Simulation summary

Task: estimate the G0W0@r2SCAN result for Ba2MgH6 (P-3m1) (gap: G0W0, wavelength: 589, thickness: 500).
Answer: calculated G0W0 band gap to which the spectrum is shifted 4.91 eV

Q: What does G0W0@r2SCAN give for Sr6HfO8 (Fm-3m) (gap: G0W0, wavelength: 193, thickness: 500)?
A: The calculated G0W0 band gap to which the spectrum is shifted is 5.79 eV.

Q: What does G0W0@r2SCAN give for Sr2TmNbO6 (Imm2) (gap: G0W0, wavelength: 193, thickness: 500) (remark: 4f levels left out)?
A: The calculated G0W0 band gap to which the spectrum is shifted is 5.14 eV.

Q: What does G0W0@r2SCAN give for Mg3SbN (Pm-3m)?
A: The calculated G0W0 band gap to which the spectrum is shifted is 1.76 eV and the calculated G₀W₀ gap is 1.76 eV.
When Mg3SbN (Pm-3m) is measured, the smallest direct gap is 1.3 eV (film, 295 K, optical absorption onset).

Q: What does G0W0@r2SCAN give for B1 magnesium sulphide?
A: The calculated G0W0 band gap to which the spectrum is shifted is 4.78 eV and the calculated G₀W₀ gap is 4.78 eV.

Q: What does G0W0@r2SCAN give for GeNb2O6 (C2/c)?
A: The calculated G0W0 band gap to which the spectrum is shifted is 3.25 eV and the calculated G₀W₀ gap is 3.25 eV.

Task: estimate the G0W0@r2SCAN result for wurtzite zinc(II) sulfide (P63mc) (gap: G0W0, wavelength: 589, thickness: 500).
Answer: calculated G0W0 band gap to which the spectrum is shifted 3.84 eV
When ZnS (P63mc) is measured, the band gap is 3.91 eV (2H, 2 K, gap at Gamma).

Task: estimate the G0W0@r2SCAN result for Sc3Al5O12 (Ia-3d) (gap: G0W0, wavelength: 193, thickness: 500).
Answer: calculated G0W0 band gap to which the spectrum is shifted 7.11 eV

Task: estimate the G0W0@r2SCAN result for Ga4GeSb2Se (I-42m).
Answer: calculated G0W0 band gap to which the spectrum is shifted 0.61 eV and calculated G₀W₀ gap 0.61 eV

Task: estimate the G0W0@r2SCAN result for pyrochlore Mn2In2O7 (gap: G0W0, wavelength: 589, thickness: 30) (remark: by VASP).
Answer: calculated G0W0 band gap to which the spectrum is shifted 2.17 eV

Q: What does G0W0@r2SCAN give for Al2MoO6 (P42/mnm)?
A: The calculated G0W0 band gap to which the spectrum is shifted is 2.49 eV and the calculated G₀W₀ gap is 2.49 eV.

Task: estimate the G0W0@r2SCAN result for alpha-Ga2O3 (R-3c) (gap: G0W0, wavelength: 193, thickness: 500).
Answer: calculated G0W0 band gap to which the spectrum is shifted 5.22 eV
When it is measured, the band gap is 5.1 eV (α, corundum).